formula  symmetry  functional  remark  cell volume per atom [Å^3/atom]  lab value
lillianite Pb3Bi2S6  -  r2SCANh  it relaxed far from the starting structure  26.2  volume 25.89 Å³/atom (diffraction)
cotunnite-type SrH2  Pnma  SCAN  -  14.5  volume 14.93 Å³/atom (293 K, diffraction)